Benchmark for FeVO4 (Cmcm)

Volume. Calculations give 11.94 Å³/atom with r²SCAN+U, 12.45 Å³/atom with PBE+U, 10.97 Å³/atom with LDA, 11.85 Å³/atom with r2SCAN, 11.77 Å³/atom with r²SCAN+U+rVV10, 12.44 Å³/atom with PET-OMat-S (machine-learned potential), 12.7 Å³/atom with MACE-MPA-0 (machine-learned potential), 11.93 Å³/atom with HSE06, 12.31 Å³/atom with PBE and 11.71 Å³/atom with PBEsol. In the lab it is 11.86 Å³/atom (diffraction).